Relaxed structures from a DFT study of Se on O's site in NbO2 (I41/a)

They can include metastable forms and reference structures, such as a clean host or a free molecule. Learned potentials proposed many of the starting structures, and made any amorphous part.

A periodic cell (Nb32O63Se, charge +2), relaxed in HSE06:
96
Lattice="-6.8629 -6.8629 -2.9952 -6.8629 6.8629 -2.9952 0 0 -11.981" pbc="T T T"
Se -11.928 0.254 -16.495
O -7.038 -5.004 -15.011
O -10.635 -1.897 -14.998
O -7.081 1.714 -14.971
O -10.124 1.795 -14.92
Nb -8.732 -1.719 -14.82
Nb -5.131 -1.865 -13.697
Nb -8.598 1.861 -13.655
Nb -5.145 4.724 -13.711
O -8.574 -0.182 -13.468
O -5.158 0.243 -13.531
O -8.527 -3.238 -13.416
O -12.033 0.194 -13.405
O -5.169 2.845 -13.443
O -8.642 3.79 -13.449
O -5.172 -3.761 -13.216
Nb -8.494 -1.692 -12.156
Nb -1.802 -1.704 -12.167
Nb -5.33 1.406 -12.015
O -9.961 1.68 -12.013
O -7.196 1.669 -11.962
O -3.227 1.672 -12.006
O -6.526 5.001 -11.964
O -7.218 -5.105 -11.939
O -10.401 -1.72 -11.926
O -3.785 -1.661 -11.922
O -6.471 -1.644 -11.902
Nb -8.386 5.148 -11.867
Nb -11.854 1.707 -11.809
Nb -5.37 -5.159 -11.576
Nb -1.707 1.611 -10.688
O -5.159 2.998 -10.722
O -8.692 3.629 -10.571
O -8.536 -3.07 -10.461
O -8.538 -0.323 -10.466
O -1.691 -0.323 -10.469
O -12.026 0.159 -10.489
O -5.094 -3.624 -10.37
Nb -5.14 -1.694 -10.44
O -5.116 0.373 -10.433
Nb -8.61 -4.999 -10.299
Nb -8.6 1.602 -10.307
Nb -5.106 4.94 -10.297
O -7.03 -5.139 -9.092
O -10.621 -1.713 -8.955
O -6.434 -1.627 -8.977
O -3.853 -1.624 -8.953
O -7.044 1.792 -9.015
O -3.14 1.804 -9.011
Nb -5.006 2.067 -8.978
O -6.704 5.072 -9.007
O -10.113 1.703 -8.94
Nb -8.756 -1.698 -8.841
Nb -8.585 1.895 -7.66
Nb -5.141 4.995 -7.714
O -1.755 -0.18 -7.574
O -5.169 -3.658 -7.464
O -8.429 -3.214 -7.522
O -8.54 -0.178 -7.481
O -12.021 0.383 -7.508
O -5.15 0.425 -7.5
O -8.566 3.8 -7.523
Nb -12.062 -1.506 -7.358
Nb -5.142 -1.454 -7.405
O -5.12 3.072 -7.29
Nb -5.296 -5.184 -6.207
Nb -8.535 -1.705 -6.18
Nb -1.759 -1.701 -6.202
O -10.508 -1.894 -6.051
O -6.52 -1.66 -6.053
O -3.782 -1.671 -6.053
O -9.991 1.892 -6.063
O -7.191 -5.167 -5.979
O -7.24 1.716 -5.987
O -3.244 1.715 -5.968
O -6.5 5.134 -6.017
Nb -8.439 5.162 -5.828
Nb -5.35 1.717 -5.75
O -5.177 -3.74 -4.74
Nb -1.686 1.577 -4.665
O -8.588 -3.079 -4.554
O -8.662 -0.329 -4.535
O -1.654 -0.322 -4.547
O -5.154 0.164 -4.48
O -5.174 3.227 -4.47
O -8.608 3.631 -4.535
Nb -8.568 -4.987 -4.337
Nb -5.152 -1.844 -4.254
Nb -8.63 1.593 -4.301
Nb -4.976 1.663 -3.178
Nb -4.996 -4.629 -3.007
O -6.727 -1.745 -3.013
O -3.548 -1.672 -3.042
O -3.066 1.717 -3.042
O -6.708 4.98 -2.961
O -1.667 -0.175 -1.515

A periodic cell (Nb32O63Se), relaxed in HSE06 with forces of up to 0.21 eV/Å left:
96
Lattice="-6.8629 -6.8629 -2.9952 -6.8629 6.8629 -2.9952 0 0 -11.981" pbc="T T T"
Se -11.928 0.261 -16.48
O -7.038 -4.996 -15.013
O -10.629 -1.9 -14.996
O -7.073 1.704 -14.974
O -10.118 1.812 -14.917
Nb -8.726 -1.721 -14.808
Nb -5.138 -1.857 -13.7
Nb -8.584 1.866 -13.658
Nb -5.142 4.726 -13.731
O -8.599 -0.178 -13.467
O -5.15 0.249 -13.544
O -8.589 3.775 -13.458
O -8.539 -3.245 -13.411
O -12.04 0.204 -13.399
O -5.163 2.84 -13.447
O -5.169 -3.755 -13.218
Nb -8.443 -1.695 -12.151
Nb -1.849 -1.705 -12.163
O -3.76 -1.665 -11.953
Nb -5.323 1.4 -12.018
O -7.191 1.648 -11.965
O -9.954 1.703 -12.009
O -3.228 1.659 -12.002
O -6.499 5.001 -12.007
O -7.209 -5.084 -11.939
O -10.414 -1.719 -11.949
O -6.496 -1.63 -11.939
Nb -11.843 1.706 -11.846
Nb -8.389 5.152 -11.843
Nb -5.362 -5.129 -11.584
Nb -1.699 1.61 -10.683
O -5.163 2.994 -10.733
O -8.623 3.618 -10.556
O -8.572 -3.082 -10.478
O -8.579 -0.31 -10.47
O -1.65 -0.309 -10.479
O -12.035 0.169 -10.507
O -5.116 0.382 -10.404
Nb -8.61 -4.995 -10.298
O -5.11 -3.616 -10.346
Nb -5.141 -1.659 -10.291
Nb -8.596 1.593 -10.302
Nb -5.127 4.938 -10.302
O -7.04 -5.123 -9.059
O -10.636 -1.717 -8.99
O -6.668 -1.66 -8.997
O -3.621 -1.656 -8.986
O -10.115 1.722 -8.953
O -7.043 1.779 -9.006
O -3.136 1.792 -9.017
Nb -5.007 2.06 -8.98
O -6.718 5.082 -8.991
Nb -8.73 -1.705 -8.807
Nb -8.587 1.891 -7.659
Nb -5.146 4.988 -7.724
Nb -5.137 -1.495 -7.625
O -1.691 -0.159 -7.573
O -5.178 -3.662 -7.472
O -8.527 -3.243 -7.465
O -8.622 -0.164 -7.452
O -12.012 0.399 -7.52
O -5.152 0.407 -7.534
O -8.565 3.791 -7.512
Nb -12.03 -1.512 -7.36
O -5.135 3.061 -7.297
Nb -5.299 -5.189 -6.214
Nb -8.433 -1.702 -6.16
Nb -1.839 -1.695 -6.199
O -9.988 1.909 -6.051
O -7.19 -5.162 -5.99
O -10.495 -1.884 -6.037
O -6.529 -1.673 -5.994
O -3.766 -1.687 -6.002
O -7.242 1.698 -5.993
O -3.261 1.695 -5.988
O -6.497 5.138 -6.018
Nb -5.346 1.696 -5.764
Nb -8.438 5.164 -5.829
O -5.176 -3.754 -4.75
Nb -1.703 1.582 -4.68
O -8.593 -3.09 -4.542
O -8.663 -0.321 -4.516
O -1.67 -0.315 -4.515
O -5.163 0.162 -4.479
O -5.172 3.217 -4.491
O -8.575 3.625 -4.537
Nb -8.567 -4.99 -4.339
Nb -5.146 -1.848 -4.289
Nb -8.628 1.598 -4.3
Nb -4.975 1.665 -3.188
Nb -4.999 -4.629 -3.017
O -6.734 -1.751 -3.03
O -3.543 -1.679 -3.044
O -3.078 1.695 -3.015
O -6.688 4.983 -2.993
O -1.638 -0.173 -1.514

A periodic cell (Nb32O63Se, charge +1, net moment 1 μB), relaxed in HSE06 with forces of up to 0.14 eV/Å left:
96
Lattice="-6.8629 -6.8629 -2.9952 -6.8629 6.8629 -2.9952 0 0 -11.981" pbc="T T T"
Se -11.928 0.254 -16.483
O -7.035 -5.007 -15.018
O -10.622 -1.888 -14.977
O -7.071 1.71 -14.974
O -10.121 1.807 -14.921
Nb -8.735 -1.716 -14.818
Nb -8.586 1.869 -13.658
Nb -5.145 4.715 -13.729
Nb -5.139 -1.861 -13.642
O -8.587 -0.181 -13.473
O -5.152 0.244 -13.53
O -8.591 3.78 -13.468
O -8.51 -3.238 -13.429
O -12.047 0.199 -13.396
O -5.154 2.835 -13.444
O -5.171 -3.763 -13.234
Nb -8.457 -1.696 -12.156
Nb -1.836 -1.706 -12.17
O -10.42 -1.728 -11.962
O -3.772 -1.685 -11.986
O -6.481 -1.648 -11.964
Nb -5.324 1.405 -12.011
O -9.954 1.698 -12.015
O -7.192 1.652 -11.968
O -3.224 1.663 -12.002
O -6.497 4.999 -12.013
O -7.204 -5.09 -11.942
Nb -11.844 1.705 -11.842
Nb -8.388 5.15 -11.847
Nb -5.36 -5.141 -11.572
Nb -1.697 1.605 -10.685
O -5.16 2.995 -10.73
O -8.629 3.62 -10.559
O -8.569 -3.078 -10.483
O -8.573 -0.315 -10.477
O -1.651 -0.319 -10.494
O -12.036 0.163 -10.506
O -5.11 -3.619 -10.352
O -5.116 0.376 -10.404
Nb -8.608 -4.994 -10.302
Nb -5.139 -1.661 -10.282
Nb -8.597 1.593 -10.306
Nb -5.139 4.937 -10.3
O -7.04 -5.127 -9.062
O -10.634 -1.717 -8.989
O -6.662 -1.661 -8.997
O -3.621 -1.657 -8.989
O -10.116 1.723 -8.951
O -7.045 1.788 -9.01
O -3.132 1.8 -9.026
Nb -5.005 2.058 -8.976
O -6.73 5.076 -8.975
Nb -8.73 -1.704 -8.814
Nb -8.583 1.89 -7.664
Nb -5.148 4.985 -7.722
Nb -5.135 -1.497 -7.626
O -1.7 -0.163 -7.575
O -5.175 -3.666 -7.466
O -8.52 -3.239 -7.465
O -8.615 -0.162 -7.45
O -12.005 0.4 -7.512
O -5.149 0.405 -7.531
O -8.597 3.801 -7.492
Nb -12.011 -1.518 -7.35
O -5.137 3.061 -7.295
Nb -5.3 -5.2 -6.217
Nb -8.439 -1.699 -6.163
Nb -1.83 -1.696 -6.2
O -9.994 1.907 -6.056
O -7.19 -5.167 -5.988
O -10.482 -1.89 -6.021
O -6.513 -1.687 -5.976
O -3.78 -1.706 -5.977
O -7.24 1.705 -5.994
O -3.257 1.699 -5.992
O -6.506 5.146 -5.995
Nb -5.344 1.7 -5.762
Nb -8.423 5.167 -5.844
O -5.188 -3.758 -4.743
Nb -1.703 1.587 -4.681
O -8.601 3.63 -4.552
O -8.563 -3.077 -4.526
O -8.655 -0.32 -4.519
O -1.687 -0.318 -4.51
O -5.158 0.155 -4.496
O -5.164 3.215 -4.491
Nb -8.567 -4.988 -4.34
Nb -5.14 -1.848 -4.338
Nb -8.624 1.602 -4.299
Nb -4.975 1.658 -3.183
Nb -4.995 -4.653 -3.019
O -6.67 -1.678 -3.005
O -3.607 -1.615 -2.997
O -3.078 1.703 -3.014
O -6.68 4.97 -3.009
O -1.649 -0.176 -1.519

A periodic cell (Nb32O63Se, charge +1, net moment 1 μB), relaxed in HSE06 with forces of up to 0.14 eV/Å left:
96
Lattice="-6.8629 -6.8629 -2.9952 -6.8629 6.8629 -2.9952 0 0 -11.981" pbc="T T T"
Se -11.936 0.256 -16.484
O -7.041 -5.002 -15.012
O -10.632 -1.894 -14.999
O -7.078 1.713 -14.972
O -10.125 1.806 -14.916
Nb -8.728 -1.72 -14.812
Nb -5.134 -1.863 -13.708
Nb -8.592 1.862 -13.657
Nb -5.14 4.729 -13.725
O -8.585 -0.177 -13.467
O -5.159 0.248 -13.537
O -8.622 3.784 -13.452
O -8.539 -3.243 -13.413
O -12.037 0.207 -13.404
O -5.167 2.843 -13.441
O -5.172 -3.761 -13.22
Nb -8.468 -1.694 -12.154
Nb -1.833 -1.705 -12.165
O -3.779 -1.663 -11.955
Nb -5.325 1.409 -12.023
O -9.954 1.688 -12.01
O -7.188 1.658 -11.96
O -3.232 1.664 -12.001
O -6.52 5.004 -11.977
O -7.213 -5.093 -11.939
O -10.405 -1.713 -11.932
O -6.48 -1.636 -11.937
Nb -8.391 5.147 -11.855
Nb -11.844 1.711 -11.829
Nb -5.366 -5.134 -11.578
Nb -1.705 1.608 -10.686
O -5.161 2.999 -10.726
O -8.65 3.618 -10.561
O -8.551 -3.076 -10.465
O -8.544 -0.32 -10.469
O -1.683 -0.319 -10.471
O -12.037 0.167 -10.497
Nb -5.148 -1.662 -10.387
O -5.115 0.377 -10.417
Nb -8.609 -4.998 -10.3
O -5.104 -3.611 -10.346
Nb -8.593 1.597 -10.3
Nb -5.117 4.945 -10.301
O -7.04 -5.132 -9.069
O -10.62 -1.709 -8.966
O -6.561 -1.654 -8.953
O -7.039 1.781 -9.005
O -3.138 1.798 -9.011
Nb -5.004 2.076 -8.98
O -6.713 5.075 -9.006
O -3.73 -1.651 -8.935
O -10.113 1.708 -8.949
Nb -8.736 -1.7 -8.825
Nb -8.585 1.888 -7.658
Nb -5.144 4.997 -7.715
O -1.721 -0.174 -7.568
O -5.176 -3.662 -7.465
O -8.489 -3.231 -7.49
Nb -5.135 -1.463 -7.528
O -8.587 -0.171 -7.458
O -12.017 0.397 -7.511
O -5.15 0.417 -7.514
O -8.566 3.794 -7.513
Nb -12.043 -1.504 -7.352
O -5.124 3.071 -7.294
Nb -5.3 -5.186 -6.212
Nb -8.466 -1.706 -6.163
Nb -1.808 -1.702 -6.191
O -9.989 1.9 -6.054
O -7.194 -5.168 -5.988
O -10.497 -1.88 -6.045
O -6.516 -1.665 -6.025
O -3.784 -1.682 -6.034
O -7.24 1.706 -5.989
O -3.253 1.705 -5.98
O -6.499 5.139 -6.012
Nb -5.347 1.713 -5.754
Nb -8.437 5.162 -5.828
O -5.178 -3.754 -4.745
Nb -1.698 1.577 -4.675
O -8.592 -3.089 -4.545
O -8.663 -0.323 -4.526
O -1.664 -0.323 -4.532
O -5.156 0.168 -4.481
O -5.172 3.225 -4.478
O -8.591 3.627 -4.535
Nb -8.571 -4.992 -4.338
Nb -5.149 -1.849 -4.277
Nb -8.629 1.596 -4.298
Nb -4.977 1.665 -3.183
Nb -4.996 -4.635 -3.012
O -6.735 -1.749 -3.03
O -3.542 -1.677 -3.049
O -3.073 1.704 -3.028
O -6.698 4.988 -2.978
O -1.652 -0.175 -1.513

A periodic cell (Nb32O63Se, charge +2), relaxed in DD-RSH-CAM with forces of up to 0.11 eV/Å left:
96
Lattice="-6.8629 -6.8629 -2.9952 -6.8629 6.8629 -2.9952 0 0 -11.981" pbc="T T T"
Se -11.924 0.256 -16.496
O -7.039 -5.002 -15.012
O -10.627 -1.896 -14.992
O -7.086 1.715 -14.964
O -10.114 1.795 -14.919
Nb -8.728 -1.721 -14.821
Nb -5.13 -1.853 -13.696
Nb -8.599 1.856 -13.651
Nb -5.142 4.723 -13.716
O -8.574 -0.189 -13.462
O -5.157 0.252 -13.521
O -8.526 -3.234 -13.41
O -12.035 0.205 -13.407
O -5.164 2.848 -13.446
O -8.633 3.784 -13.446
O -5.167 -3.75 -13.223
Nb -8.502 -1.694 -12.15
Nb -1.797 -1.705 -12.163
Nb -5.328 1.421 -12.013
O -9.966 1.683 -12.013
O -7.191 1.666 -11.958
O -3.215 1.675 -12.003
O -6.526 5.001 -11.96
O -7.211 -5.102 -11.929
O -10.409 -1.726 -11.923
O -3.779 -1.664 -11.917
O -6.478 -1.648 -11.899
Nb -8.377 5.146 -11.869
Nb -11.859 1.708 -11.807
Nb -5.367 -5.154 -11.575
Nb -1.703 1.615 -10.686
O -5.156 3.002 -10.713
O -8.686 3.633 -10.575
O -8.545 -3.075 -10.453
O -8.547 -0.32 -10.463
O -1.685 -0.318 -10.466
O -12.027 0.163 -10.489
O -5.097 -3.623 -10.373
Nb -5.143 -1.697 -10.446
O -5.117 0.371 -10.447
Nb -8.607 -5.003 -10.297
Nb -8.602 1.604 -10.31
Nb -5.107 4.947 -10.3
O -7.035 -5.137 -9.091
O -10.626 -1.717 -8.957
O -6.422 -1.625 -8.979
O -3.867 -1.625 -8.956
O -7.051 1.789 -9.015
O -3.146 1.803 -9.008
Nb -5.006 2.055 -8.978
O -6.7 5.071 -9.011
O -10.108 1.707 -8.936
Nb -8.77 -1.697 -8.841
Nb -8.585 1.891 -7.657
Nb -5.147 4.999 -7.711
O -1.753 -0.189 -7.574
O -5.168 -3.669 -7.459
O -8.435 -3.206 -7.527
O -8.543 -0.184 -7.478
O -12.024 0.363 -7.526
O -5.149 0.422 -7.497
O -8.566 3.795 -7.523
Nb -12.067 -1.516 -7.364
Nb -5.143 -1.456 -7.41
O -5.124 3.069 -7.302
Nb -5.293 -5.186 -6.2
Nb -8.538 -1.707 -6.178
Nb -1.757 -1.704 -6.199
O -10.513 -1.892 -6.058
O -6.522 -1.66 -6.064
O -3.782 -1.672 -6.065
O -9.995 1.898 -6.068
O -7.188 -5.165 -5.979
O -7.233 1.715 -5.985
O -3.235 1.717 -5.968
O -6.51 5.131 -6.02
Nb -5.346 1.716 -5.756
Nb -8.446 5.159 -5.825
O -5.178 -3.738 -4.731
Nb -1.686 1.576 -4.658
O -8.591 -3.084 -4.554
O -1.656 -0.319 -4.553
O -8.659 -0.325 -4.534
O -5.156 0.169 -4.479
O -5.175 3.218 -4.48
O -8.609 3.633 -4.534
Nb -8.563 -4.991 -4.336
Nb -5.154 -1.837 -4.257
Nb -8.624 1.594 -4.298
Nb -4.978 1.665 -3.179
Nb -4.994 -4.62 -3.003
O -6.721 -1.745 -3.014
O -3.552 -1.671 -3.049
O -3.072 1.716 -3.043
O -6.704 4.978 -2.958
O -1.669 -0.18 -1.515

A periodic cell (Nb32O63Se), relaxed in DD-RSH-CAM with forces of up to 0.20 eV/Å left:
96
Lattice="-6.8629 -6.8629 -2.9952 -6.8629 6.8629 -2.9952 0 0 -11.981" pbc="T T T"
Se -11.925 0.263 -16.479
O -7.039 -4.995 -15.014
O -10.622 -1.896 -14.99
O -7.076 1.706 -14.969
O -10.108 1.812 -14.917
Nb -8.724 -1.723 -14.81
Nb -5.139 -1.846 -13.699
Nb -8.583 1.86 -13.656
Nb -5.145 4.726 -13.735
O -8.597 -0.185 -13.462
O -5.151 0.257 -13.531
O -5.159 2.844 -13.451
O -8.585 3.767 -13.458
O -8.54 -3.241 -13.406
O -12.041 0.216 -13.401
O -5.163 -3.745 -13.227
Nb -1.848 -1.706 -12.162
Nb -8.448 -1.698 -12.147
O -3.754 -1.669 -11.953
Nb -5.32 1.42 -12.015
O -7.185 1.649 -11.963
O -9.959 1.705 -12.009
O -3.218 1.664 -12
O -6.509 5.004 -12.004
O -7.202 -5.08 -11.929
O -10.422 -1.722 -11.947
O -6.505 -1.641 -11.938
Nb -11.844 1.709 -11.848
Nb -8.395 5.15 -11.845
Nb -5.358 -5.117 -11.586
Nb -1.696 1.614 -10.682
O -5.161 3.003 -10.727
O -8.621 3.622 -10.557
O -8.578 -3.089 -10.475
O -8.581 -0.306 -10.469
O -1.652 -0.303 -10.479
O -12.034 0.175 -10.506
O -5.119 0.382 -10.415
Nb -8.607 -5 -10.296
O -5.112 -3.613 -10.344
Nb -5.144 -1.659 -10.295
Nb -8.595 1.595 -10.303
Nb -5.13 4.949 -10.306
O -7.045 -5.123 -9.055
O -10.632 -1.719 -8.99
O -6.665 -1.663 -9.002
O -3.629 -1.66 -8.99
O -10.108 1.722 -8.95
O -7.049 1.779 -9.006
O -3.141 1.793 -9.016
Nb -5.008 2.048 -8.983
O -6.714 5.084 -8.989
Nb -8.728 -1.706 -8.808
Nb -8.586 1.887 -7.656
Nb -5.149 4.992 -7.72
Nb -5.139 -1.499 -7.626
O -1.694 -0.166 -7.574
O -5.178 -3.673 -7.466
O -8.531 -3.239 -7.463
O -12.013 0.385 -7.533
O -5.152 0.397 -7.537
O -8.565 3.786 -7.513
Nb -12.03 -1.521 -7.366
O -8.619 -0.171 -7.448
O -5.136 3.056 -7.309
Nb -5.295 -5.191 -6.206
Nb -8.437 -1.705 -6.158
Nb -1.837 -1.697 -6.195
O -9.991 1.911 -6.054
O -7.185 -5.163 -5.99
O -10.501 -1.882 -6.036
O -6.535 -1.676 -5.997
O -3.763 -1.688 -6.008
O -7.234 1.699 -5.992
O -3.256 1.695 -5.991
O -6.503 5.137 -6.018
Nb -5.34 1.696 -5.769
Nb -8.445 5.163 -5.83
O -5.174 -3.754 -4.741
Nb -1.704 1.583 -4.676
O -8.595 -3.096 -4.543
O -8.658 -0.316 -4.515
O -1.674 -0.311 -4.515
O -5.164 0.166 -4.478
O -5.172 3.208 -4.498
O -8.576 3.629 -4.539
Nb -8.563 -4.994 -4.339
Nb -5.148 -1.842 -4.292
Nb -8.622 1.601 -4.299
Nb -4.976 1.666 -3.187
Nb -4.996 -4.626 -3.015
O -6.73 -1.753 -3.03
O -3.548 -1.682 -3.047
O -3.084 1.694 -3.016
O -6.684 4.984 -2.994
O -1.644 -0.178 -1.517

A periodic cell (Nb32O63Se, charge +1, net moment 1 μB), relaxed in DD-RSH-CAM with forces of up to 0.15 eV/Å left:
96
Lattice="-6.8629 -6.8629 -2.9952 -6.8629 6.8629 -2.9952 0 0 -11.981" pbc="T T T"
Se -11.925 0.256 -16.482
O -7.037 -5.005 -15.019
O -10.615 -1.884 -14.971
O -7.075 1.712 -14.968
O -10.111 1.808 -14.92
Nb -8.734 -1.718 -14.82
Nb -8.586 1.864 -13.656
Nb -5.149 4.715 -13.733
Nb -5.141 -1.85 -13.641
O -8.585 -0.189 -13.467
O -5.153 0.251 -13.518
O -8.586 3.773 -13.467
O -8.513 -3.234 -13.424
O -12.047 0.211 -13.399
O -5.15 2.839 -13.447
O -5.165 -3.754 -13.244
Nb -8.463 -1.699 -12.151
Nb -1.836 -1.708 -12.167
O -10.428 -1.731 -11.961
O -6.488 -1.658 -11.965
O -3.768 -1.688 -11.988
Nb -5.321 1.424 -12.008
O -9.959 1.7 -12.014
O -7.185 1.653 -11.965
O -3.213 1.667 -12
O -6.507 5.001 -12.01
O -7.197 -5.085 -11.933
Nb -11.845 1.707 -11.843
Nb -8.394 5.148 -11.849
Nb -5.357 -5.13 -11.573
Nb -1.694 1.609 -10.684
O -5.158 3.003 -10.723
O -8.627 3.624 -10.56
O -8.575 -3.085 -10.48
O -8.575 -0.312 -10.476
O -1.653 -0.313 -10.494
O -12.035 0.169 -10.505
O -5.113 -3.615 -10.35
O -5.119 0.376 -10.415
Nb -8.605 -4.999 -10.299
Nb -5.142 -1.66 -10.285
Nb -8.597 1.594 -10.307
Nb -5.141 4.947 -10.304
O -7.045 -5.126 -9.058
O -10.629 -1.719 -8.989
O -6.658 -1.664 -9
O -3.63 -1.662 -8.993
O -7.051 1.788 -9.009
O -3.137 1.8 -9.025
Nb -5.005 2.045 -8.98
O -6.725 5.078 -8.974
O -10.109 1.722 -8.948
Nb -8.729 -1.705 -8.814
Nb -8.583 1.885 -7.661
Nb -5.15 4.99 -7.72
Nb -5.137 -1.501 -7.626
O -1.702 -0.17 -7.576
O -5.174 -3.677 -7.461
O -8.524 -3.235 -7.462
O -12.005 0.386 -7.524
O -5.15 0.395 -7.534
O -8.594 3.795 -7.493
Nb -12.013 -1.526 -7.357
O -8.611 -0.169 -7.447
O -5.138 3.057 -7.308
Nb -5.296 -5.202 -6.209
Nb -8.444 -1.702 -6.161
Nb -1.827 -1.698 -6.197
O -9.996 1.908 -6.06
O -7.185 -5.168 -5.987
O -10.489 -1.887 -6.021
O -6.518 -1.69 -5.978
O -3.777 -1.706 -5.981
O -7.232 1.705 -5.993
O -3.251 1.698 -5.995
O -6.512 5.144 -5.997
Nb -5.338 1.7 -5.768
Nb -8.429 5.166 -5.845
O -5.184 -3.758 -4.735
Nb -1.704 1.587 -4.677
O -8.6 3.634 -4.554
O -8.568 -3.084 -4.527
O -8.651 -0.315 -4.517
O -1.689 -0.315 -4.509
O -5.16 0.161 -4.497
O -5.164 3.207 -4.499
Nb -8.563 -4.993 -4.34
Nb -5.142 -1.841 -4.344
Nb -8.619 1.604 -4.298
Nb -4.975 1.659 -3.181
Nb -4.992 -4.649 -3.018
O -6.667 -1.68 -3.006
O -3.613 -1.619 -3.001
O -3.084 1.702 -3.014
O -6.678 4.972 -3.011
O -1.654 -0.183 -1.522

A periodic cell (Nb32O63Se, charge +1, net moment 1 μB), relaxed in DD-RSH-CAM with forces of up to 0.15 eV/Å left:
96
Lattice="-6.8629 -6.8629 -2.9952 -6.8629 6.8629 -2.9952 0 0 -11.981" pbc="T T T"
Se -11.935 0.258 -16.483
O -7.042 -5.001 -15.014
O -10.626 -1.892 -14.993
O -7.082 1.716 -14.966
O -10.115 1.807 -14.916
Nb -8.726 -1.721 -14.815
Nb -5.135 -1.85 -13.71
Nb -8.593 1.857 -13.655
Nb -5.139 4.729 -13.728
O -8.587 -0.184 -13.463
O -5.159 0.257 -13.529
O -8.54 -3.239 -13.411
O -12.038 0.219 -13.406
O -5.163 2.847 -13.445
O -8.619 3.779 -13.449
O -5.167 -3.75 -13.229
Nb -8.474 -1.696 -12.151
Nb -1.83 -1.707 -12.165
O -3.77 -1.667 -11.964
Nb -5.324 1.426 -12.022
O -9.957 1.69 -12.01
O -7.183 1.657 -11.957
O -3.221 1.667 -12
O -6.527 5.004 -11.968
O -7.207 -5.089 -11.928
O -10.412 -1.718 -11.928
O -6.491 -1.641 -11.946
Nb -8.391 5.146 -11.857
Nb -11.844 1.712 -11.829
Nb -5.362 -5.124 -11.575
Nb -1.701 1.612 -10.687
O -5.157 3.004 -10.716
O -8.647 3.622 -10.562
O -8.554 -3.082 -10.459
O -8.546 -0.316 -10.468
O -1.685 -0.314 -10.469
O -12.038 0.172 -10.497
Nb -5.152 -1.662 -10.405
O -5.116 0.376 -10.432
Nb -8.605 -5.003 -10.294
O -5.108 -3.608 -10.344
Nb -8.593 1.599 -10.299
Nb -5.118 4.952 -10.3
O -7.045 -5.133 -9.061
O -10.615 -1.712 -8.965
O -7.044 1.781 -9.005
O -3.143 1.799 -9.01
Nb -5.003 2.066 -8.981
O -6.71 5.075 -9.008
O -6.549 -1.654 -8.932
O -3.748 -1.654 -8.915
O -10.106 1.708 -8.945
Nb -8.737 -1.701 -8.827
Nb -8.584 1.883 -7.656
Nb -5.146 5 -7.712
O -1.722 -0.182 -7.567
O -5.175 -3.676 -7.457
O -8.495 -3.225 -7.488
Nb -5.135 -1.462 -7.529
O -8.586 -0.177 -7.455
O -12.018 0.379 -7.527
O -5.15 0.413 -7.51
O -8.567 3.789 -7.515
Nb -12.045 -1.514 -7.358
O -5.125 3.069 -7.304
Nb -5.298 -5.191 -6.206
Nb -8.472 -1.708 -6.16
Nb -1.804 -1.705 -6.188
O -9.992 1.904 -6.059
O -7.191 -5.169 -5.99
O -10.502 -1.878 -6.046
O -6.519 -1.667 -6.035
O -3.786 -1.681 -6.048
O -7.233 1.708 -5.988
O -3.249 1.705 -5.981
O -6.506 5.136 -6.015
Nb -5.343 1.712 -5.759
Nb -8.443 5.159 -5.829
O -5.176 -3.755 -4.738
Nb -1.703 1.578 -4.674
O -8.593 -3.095 -4.546
O -8.659 -0.317 -4.526
O -1.668 -0.32 -4.534
O -5.159 0.173 -4.48
O -5.172 3.218 -4.486
O -8.591 3.629 -4.539
Nb -8.567 -4.997 -4.338
Nb -5.152 -1.844 -4.28
Nb -8.624 1.599 -4.297
Nb -4.978 1.666 -3.183
O -3.546 -1.679 -3.056
Nb -4.994 -4.626 -3.008
O -6.73 -1.751 -3.033
O -3.079 1.704 -3.029
O -6.694 4.987 -2.977
O -1.653 -0.181 -1.517
